Simulation summary

Formula  Symmetry  System  Theory  Remark  Result  expt.
triclinic Sr3CaSi2S8  P1, #1  -  r²SCAN  -  electronic contribution to the dielectric constant from r2SCAN 4.39  -
tetragonal RbCrF3 perovskite  I4/mcm  -  r²SCAN+rVV10  -  maximum eigenvalue of the hole effective-mass tensor 17.75 m_0; energy separation between the highest and second-highest valence bands at the VBM k-point 0.44 eV; closest approach in energy of the next band to the lowest conduction band in the vicinity of the CBM 0.00 eV; minimum energy spacing between the highest and second-highest valence bands near the band edge 0.00 eV  -
TbSc4S5  I4/m  -  GGA-PBEsol  -  K0 109 GPa  -
orthorhombic In2NbMoS4  Pmm2, #25  -  r²SCAN, for the best-conducting or the mean polarisation  above a zero of ε1 at 1.57 eV that is too damped to count  Epl of the lowest plasmon mode (best-conducting or average polarization) 8.85 eV  -
rhombohedral HgCl2  R-3m, #166  -  HSE  -  calculated direct band gap 3.46 eV  HgCl2 (Pnma): optical gap 4.45 eV (300 K, optical absorption edge)
monoclinic CsBiF4  P2_1, #4  -  rev-vdW-DF2  -  magnetic moment per atom 0.00 μB per atom  -
orthorhombic AgSbI4  Cmcm, #63  -  r²SCAN+rVV10  -  magnetic moment per atom 0.00 μB per atom  -
hexagonal TaWTe2  P-6, #174  -  rev-vdW-DF2  -  density 9.29 g/cc; energy above the lowest-energy combination of other phases 215 meV/atom; DOS at the Fermi level 0.65 per eV per atom  -
trigonal RbPd2Se3  P-3m1, #164  -  r²SCAN with spin-orbit coupling  -  r2SCAN+SOC band gap 0.85 eV  -
triclinic ICl3  P-1, #2  -  r²SCAN+rVV10  -  conduction-band effective mass 1.07 m_0  -
tetragonal Li2PdH2  I4/mmm, #139  -  r²SCAN  -  E_form -0.46 eV per atom  -
monoclinic TlBiF4  P2_1/m, #11  -  rev-vdW-DF2  -  V/N 18.5 Å3/atom  -
rhombohedral MgZrO3  R-3, #148  -  r²SCAN  -  V/N 11.6 Å3/atom  -
TiCr2  Fd-3m  -  r²SCAN  -  V/N 13.2 Å3/atom  TiCr2 (P63/mmc): volume 14.05 Å³/atom (diffraction)
CsPd5SnS2  P4/mmm  -  r²SCAN+rVV10  -  max. eigenvalue of the ωp tensor 3.04 eV; plasma frequency spread Δωp (max − min) 2.30 eV  -
cubic LiMgPtIn  F-43m, #216  -  r²SCAN  -  V/N 16.8 Å3/atom  -
orthorhombic BaSbO2I  Cmcm, #63  -  r²SCAN  -  electronic contribution to the dielectric constant from r2SCAN 4.33  -
hexagonal Ba2Sr3Zn7  P-62m, #189  -  r²SCAN  the magnetic order is undecided  magnetic moment per atom 0.04 μB per atom  -
monoclinic ordered BiI0.75Br0.25  Cm, #8  -  r²SCAN+rVV10  -  magnetic moment per atom 0.00 μB per atom  -
orthorhombic Sr3In11  Immm, #71  -  r²SCAN  -  calculated bandgap energy 0.00 eV  -
rhombohedral KYS2  R-3m, #166  -  the Bethe-Salpeter equation (on r²SCAN's bands)  -  Eb^BSE (lowest singlet exciton) 0.537 eV; energy difference ΔE between the lowest bright exciton and the lowest singlet state 0.000 meV; total oscillator strength density of the lowest-lying bright exciton 0.31 per nm³; lowest bright exciton oscillator strength for optimally polarised light 0.5 per nm³; ΔEST 131.1 meV  -
rhombohedral La2CSe  R-3m, #166  -  r²SCAN  -  E_form -1.23 eV per atom  -
InSb2S4Cl  C2/m  -  r²SCAN+rVV10  -  electron density-of-states effective mass 1.00 m_0; m*e along the lightest axis 0.19 m_0; electron effective mass in the heaviest direction 2.18 m_0; CB to CB+1 separation ΔE at the CBM k-point 0.29 eV; hole density-of-states effective mass 2.04 m_0; hole effective mass in the lightest direction 0.94 m_0  -
rhombohedral CoO(OH)  R3m, #160  -  r²SCAN+rVV10  -  E_form -1.29 eV per atom  -
TaO2I  Cmcm  -  r²SCAN  -  calculated bandgap energy 0.94 eV  -
tetragonal Na2BaSiSe4  I-42m, #121  -  r²SCAN  -  magnetic moment per atom 0.00 μB per atom  -
Cs2TeSe2  Cmc21  -  r²SCAN+rVV10  -  E_form -1.04 eV per atom  -
monoclinic NiBi6Br  Cm, #8  spin-paired calculation  r²SCAN+rVV10  -  density 9.23 g/cc; atomisation energy per atom 2.81 eV per atom; DOS at the Fermi level 0.269 per eV per atom  -
rhombohedral KTaMoO6  R3m, #160  gap: G0W0, wavelength: 285, thickness: 500  r²SCAN  -  calculated Kane parameter Ep for the transition across the lowest direct bandgap 0.10 eV  -
orthorhombic TlAgS  Pnma, #62  -  r²SCAN, averaged at 300 K  -  average hole effective mass 0.70 m_0  -
cubic KScOsO6  F-43m, #216  -  r²SCAN  -  calculated bandgap energy 0.73 eV  -
cubic MoZn3  Pm-3m, #221  -  r²SCAN  -  E_form -0.08 eV per atom  -